Formula & Space group & System & Method & Remark & Result & lab value \\
\hline
Ba₄As & No. 221 & Ge_As, Ge doping level: 25% & SCAN+rVV10 & doubtful & N(E) within ~0.4 eV of EF 1.021 states/eV per atom & - \\
Ga₂PSb & No. 1 & neutral V_Ga (site 5 of 6), 24-atom supercell, elemental reference states & hybrid DFT (HSE06) & doubtful: it includes the strain energy of another functional's geometry & formation energy E_f 3.17 eV & - \\
TiSi2-type Al₂Ru & - & C_Al, on 1 of 32 sublattice sites & hybrid DFT (HSE06) & - & theoretical width of the largest electronic gap close to EF 0.587 eV; theoretical electronic gap between occupied and empty levels 0.000 eV & undoped Al2Ru (Fddd): band gap = 0.3 eV (polycrystal, 95% dense, Arrhenius fit of resistivity above 500 K) \\
Hf₂Ge & No. 189 & neutral V_Ge (site 2 of 2), Ge-rich limit, 27-atom supercell & DFT (r2SCAN) & - & formation energy E_f 4.13 eV & - \\
Pt₈LaCa₃ & No. 1 & neutral V_Pt (site 4 of 4), supercell of 36 atoms & DFT (PBEsol) & - & N(E) within ~0.4 eV of EF 0.592 states/eV per atom & - \\
delta′-NbN & - & As_Nb, on 1 of 24 sublattice sites & hybrid DFT (HSE06) & - & N(E) within ~0.4 eV of EF 0.136 states/eV per atom & - \\
β-GaN & - & - & r2SCAN+D4 & - & theoretical width of the largest electronic gap close to EF 2.158 eV; theoretical electronic gap between occupied and empty levels 2.158 eV & band gap = 3.23 eV (zincblende, direct, modulated photoreflectance) \\
RbCsTe₃ & No. 36 & - & HSE12 & - & theoretical band gap 1.54 eV & - \\